First-principles data

alpha-cristobalite silica (-1% biaxial strain in the (100) plane) was studied in r2SCANh, where its calculated energy gap equals 7.17 eV. When unstrained SiO2 (amorphous) is measured, the band gap is 8.9 eV (approximate).

SrFeCoSi2 (space group I-4m2) was studied in DFT (r2SCAN), where its calculated energy gap equals 0.00 eV.

Au2BrI (space group P-421m) (-0.5% uniaxial strain along [110]) was studied in r2SCAN-L, where its calculated energy gap equals 1.77 eV.

Within hybrid DFT (HSE06), MgCd2Se2Te (space group Imm2) is found to have a calculated energy gap of 1.94 eV.

Sn6S5Te (space group C2/m) (on the lattice of Pb6S5Te) was studied in DFT (PBEsol), where its calculated energy gap equals 0.00 eV.

Within HISS, nickel monoboride (space group C2/m) is found to have a calculated energy gap of 0.00 eV. Measurements on NiB (Cmcm) find a band gap of 0 eV (metallic, no gap).

Within hybrid DFT (HSE06), Rh4TiZrHf6 (space group I4mm) is found to have a calculated energy gap of 0.00 eV.

SnBe2GeP4 (space group I-4) was studied in DFT (PBEsol), where its calculated energy gap equals 0.76 eV.

Within hybrid DFT (HSE06), Al3InP3As (space group P3m1) (on the lattice of InAl3P3Sb) is found to have a calculated energy gap of 2.16 eV.

CdSnTeO6 (space group P312) was studied in DFT (r2SCAN), where its calculated energy gap equals 2.19 eV.

Within HSEsol, Au3Pt2 (space group R-3m) is found to have a calculated energy gap of 0.00 eV.

Within hybrid DFT (HSE06), CaLi4Sb2 (space group R-3m) is found to have a calculated energy gap of 1.20 eV.

Within hybrid DFT (HSE06), wurtzite beryllium oxide (space group P6_3mc) is found to have a calculated energy gap of 9.62 eV. In experiments on it, the band gap is 10.6 eV.

Within DFT (PBEsol), V2WSiC4 (space group P3m1) is found to have a calculated energy gap of 0.00 eV.

Within DFT (r2SCAN), Ba2SeSI2 (space group C2) is found to have a calculated energy gap of 1.30 eV.

CuIrSc2 (space group Fm-3m) (+2.4% biaxial strain in the (110) plane, other dimensions held) was studied in revTPSS, where its calculated energy gap equals 0.00 eV.

Sn2Ge3S2Se3 (space group R3m) (-2.25% uniaxial strain along [0001], other dimensions held) was studied in DFT (LDA) (remark: doubtful: the gap is so narrow that the bands may be crossed or inverted), where its calculated energy gap equals 0.12 eV.

nickel monoaluminide (space group P6/mmm) was studied in DFT (LDA), where its calculated energy gap equals 0.00 eV. As measured, NiAl (CsCl structure, Pm-3m) has a band gap of 0 eV (metallic, no gap).

Ag2ZnZr (space group I-4m2) was studied in HSE12s, where its calculated energy gap equals 0.00 eV.

Within hybrid DFT (HSE06), LaTiNi2 (space group Amm2) (on the lattice of LaScNi2) is found to have a calculated energy gap of 0.00 eV.

Within GW (G0W0 from HSE06), zinc-blende gallium nitride (space group F-43m) is found to have a calculated energy gap of 3.46 eV. In the lab, it shows a band gap of 3.23 eV (zincblende, direct, modulated photoreflectance).

Within hybrid DFT (HSE06), RuLaCa2O6 (space group P-1) (remark: not the ground state) is found to have a calculated energy gap of 2.21 eV.

Within LAK, GaAl3Fe2 (space group C2) (+1% biaxial strain in the (001) plane, other dimensions held) is found to have a calculated energy gap of 0.47 eV.

full-Heusler Ru2MnSb was studied in hybrid DFT (HSE06), where its calculated energy gap equals 0.00 eV.

Within hybrid DFT (HSE06), cuprostibite (dicopper antimonide) is found to have a calculated energy gap of 0.00 eV. Measurements on it find a band gap of 0 eV (a metal, no gap).

Within hybrid DFT (HSE06), Li2CsSb (space group Pmmn) is found to have a calculated energy gap of 1.53 eV.

cubic perovskite BaMoO3 (space group Pm-3m) (+3.6% biaxial strain in the (001) plane) was studied in hybrid DFT (HSE06), where its calculated energy gap equals 0.00 eV.

NBrCl (space group P-1) (+2.4% biaxial strain in the (100) plane) was studied in HSE06+D3, where its calculated energy gap equals 3.21 eV.

V6GaSb (space group Pm-3) was studied in r2SCAN+SOC, where its calculated energy gap equals 0.00 eV.

KSeO4 (space group P-1) was studied in hybrid DFT (HSE06), where its calculated energy gap equals 5.73 eV.

copper gallium diselenide (space group P3m1) (on the lattice of CuInSe2) was studied in r2SCAN+SOC, where its calculated energy gap equals 0.00 eV. In experiments on unstrained CuGaSe2 (I-42d), the band gap is 1.68 eV (bulk).

Ir2ZnTe4 (space group Fd-3m) was studied in LDA (VWN), where its calculated energy gap equals 0.32 eV.